{"formula": "AlCu₃", "sg": "#25", "case": "lattice fixed to that of NiCu₃", "xc": "GGA-PBEsol", "remark": "doubtful", "mean Fermi velocity [10⁵ m/s]": 8.113}
{"formula": "VMoN2", "sg": "P4/mmm", "xc": "LDA", "remark": "doubtful", "mean Fermi velocity [10⁵ m/s]": 3.991}
{"formula": "SiSn", "sg": "#164", "xc": "GGA-PBEsol", "remark": "doubtful", "mean Fermi velocity [10⁵ m/s]": 4.396}
{"formula": "ZrN", "sg": "P63/mmc", "xc": "GGA-PBE", "remark": "doubtful", "mean Fermi velocity [10⁵ m/s]": 4.673}
{"formula": "Ag3Sn", "sg": "Pm-3m", "xc": "GGA-PBE", "remark": "doubtful", "mean Fermi velocity [10⁵ m/s]": 11.94}
{"formula": "Li₂InPb", "sg": "#225", "xc": "LDA", "remark": "doubtful", "mean Fermi velocity [10⁵ m/s]": 12.05}
{"formula": "CdSe", "sg": "Fm-3m", "measured": "CdSe (P63mc): shear modulus = 15.29 GPa (polycrystal, 295 K, from pulse-echo speeds of sound), Young's modulus = 50 GPa", "xc": "GGA-PBEsol", "mean Fermi velocity [10⁵ m/s]": 4.454, "shear modulus (Hill average) [GPa]": 30.55, "Young's modulus (Hill average) [GPa]": 80.31, "elastic constant C11 [GPa]": 125.8, "elastic constant C12 [GPa]": 45.26, "elastic constant C44 [GPa]": 25.36}
{"formula": "CoHgAsBr", "sg": "P3m1", "xc": "GGA-PBEsol", "mean Fermi velocity [10⁵ m/s]": 2.963}
{"formula": "hcp Ni", "sg": "#194", "case": "uniaxial strain ε = +0.8% along [11̄00]", "xc": "LDA", "remark": "doubtful", "mean Fermi velocity [10⁵ m/s]": 1.983}
{"formula": "L12 PtFe₃", "xc": "GGA-PBE", "remark": "doubtful", "mean Fermi velocity [10⁵ m/s]": 2.930}
{"formula": "InAlNSb", "sg": "#160", "case": "+3% [0001]/[11̄00] shear strain", "xc": "WC", "remark": "doubtful", "mean Fermi velocity [10⁵ m/s]": 3.959}
{"formula": "L12 Pt₃Zn", "sg": "#221", "case": "lattice fixed to that of Pt₃Ag", "xc": "GGA-PBE", "remark": "doubtful", "mean Fermi velocity [10⁵ m/s]": 3.806}
{"formula": "LiIr", "sg": "#187", "case": "+6.75% [0001]/[112̄0] shear strain", "xc": "revTPSS", "remark": "doubtful", "mean Fermi velocity [10⁵ m/s]": 4.827}
{"formula": "SnAsGe₂", "sg": "#25", "case": "at 4 GPa", "xc": "GGA-PBEsol", "mean Fermi velocity [10⁵ m/s]": 9.728}
{"formula": "AgAl₃", "sg": "#123", "case": "(001) plane strained biaxially by -1%", "xc": "GGA-PBEsol", "remark": "doubtful", "mean Fermi velocity [10⁵ m/s]": 9.974, "energy relative to the unstrained cell [meV/atom]": 1.759}
{"formula": "CuSe₃", "sg": "#123", "xc": "GGA-PBEsol", "mean Fermi velocity [10⁵ m/s]": 11.78}
{"formula": "SnGe", "sg": "C2/m", "case": "+4.5% biaxial strain in the (010) plane", "xc": "LDA", "remark": "doubtful", "mean Fermi velocity [10⁵ m/s]": 9.571}
{"formula": "TiMoN2", "sg": "P-3m1", "case": "on the lattice of ZrMoN2", "xc": "r²SCAN", "mean Fermi velocity [10⁵ m/s]": 3.388}
{"formula": "ZrMoN₂", "sg": "#164", "xc": "r²SCAN", "mean Fermi velocity [10⁵ m/s]": 3.430}
{"formula": "2H-Ag", "xc": "r²SCAN+rVV10", "remark": "doubtful", "mean Fermi velocity [10⁵ m/s]": 13.86}
{"formula": "Cu₃Ni", "sg": "#221", "xc": "GGA-PBE", "remark": "doubtful", "mean Fermi velocity [10⁵ m/s]": 4.891}
{"formula": "AuSb2", "sg": "Fm-3m", "xc": "optB86b-vdW", "remark": "doubtful", "mean Fermi velocity [10⁵ m/s]": 11.19}
{"formula": "InBi", "sg": "#129", "case": "(001) plane strained biaxially by +1%", "xc": "LDA", "remark": "doubtful: the k-mesh, or the interpolation on it, may be too coarse", "mean Fermi velocity [10⁵ m/s]": 6.220}
{"formula": "Hg", "sg": "#191", "case": "[0001] axis strained by +1.6%, remaining dimensions unchanged", "xc": "r²SCAN", "mean Fermi velocity [10⁵ m/s]": 9.834, "energy relative to the unstrained cell [meV/atom]": 0.499, "uniaxial stress, positive in tension [GPa]": 0.466}